We ran r²SCAN on a (10-10) slab of SnMn (P6/mmm, no. 191) and found that its surface energy γ is 0.96 J/m2.
We ran G0W0 with spin-orbit coupling on NbBrCl4 (P-1) and found that its calculated bandgap energy is 3.75 eV.
We ran r²SCAN on MoBa2N3 (P-1, no. 2) and found that its ρ is 5.83 g/cm³ and its cohesive energy is 5.04 eV atom⁻¹.
When Sr5Nb4O15 (P-3c1) is calculated with r²SCAN, the r2SCAN high-frequency relative permittivity is 4.49.
We ran r²SCAN on WCu3O6 (Pa-3, no. 205) and found that its net magnetic moment μ is 0.00 Bohr magnetons per atom.
We ran r²SCAN on the (10-1) surface of MgIrO4 (P21/c) and found that its surface energy γ is 1.33 J/m2.
When AlV4GeC2 (P-6m2, no. 187) is calculated with r²SCAN, the formation energy is -0.56 eV atom⁻¹.
When a (010) slab of AlMg8Sb7F40 (P1, no. 1) is calculated with r²SCAN, the surface energy γ is 0.33 J/m2.
We ran r2SCAN+U on interstitial Cl in Fe4Y3HoGe8O28 (P1, no. 1) (remark: 4f moments left out) and found that its volume change on inserting one Cl atom is 34.1 Å3 and its Cl-induced change in net cell magnetic moment (one atom added) is 1 μB.
When a (10-10) slab of InSc2Se (P63/mmc, no. 194) is calculated with r2SCAN+rVV10, the surface energy γ is 0.88 J/m2.
We ran HSE on beta-Li3PO4 (Pmn21) and found that its calculated direct gap Eg^dir is 8.10 eV, its ρ is 2.50 g/cm³ and its decomposition energy ΔEd (compound minus competing phases) is -145 meV atom⁻¹. As measured, it has a density of 2.46 g/cm³ (lithiophosphate, measured specific gravity). As measured, Li3PO4 (Pnma) has an optical gap of 8.37 eV (single crystal, 78 K, optical absorption edge at K = 100 cm-1).
When MoVFeO7 (P-1, no. 2) is calculated with HSE, the calculated bandgap energy is 3.75 eV.
We ran r2SCAN+rVV10 on a (31-5) slab of Ag5YBa2S6 (C2/m, no. 12) (remark: perhaps lowered by a distortion) and found that its surface energy γ is 0.74 J/m2.
We ran r²SCAN on a (100) slab of brezinaite (Cr3S4) (C2/m, no. 12) and found that its surface energy γ is 0.55 J/m2.
When cubic antiperovskite PbCa3N is calculated with r²SCAN, the formation energy is -0.93 eV atom⁻¹.
We ran r²SCAN on a (10-15) slab of MoScN2 (P63/mmc, no. 194) and found that its surface energy γ is 1.59 J/m2.